DFT results

MgCd2HgTe4 (#6), under 2 GPa / r2SCAN / cell volume per atom 33 Å^3/atom
RuB2 (#59), -0.5% (010) biaxial strain / r2SCAN / cell volume per atom 9 Å^3/atom [lab value: unstrained RuB2 (Pmmn): volume 8.97 Å³/atom (diffraction)]
Sc3As2S (Immm), -2% biaxial strain in the (100) plane / LDA / strain energy per atom 10.29 meV per atom / direction-averaged in-plane stress σ_ip (positive for tension) -4.616 GPa
MoVIr2 (#123), fixed NbVIr2 cell / TM / density of electronic states g(E) within roughly 0.2 eV on either side of the Fermi level 0.898 states/eV per atom / avg. Fermi velocity v_F 4.156 10⁵ m/s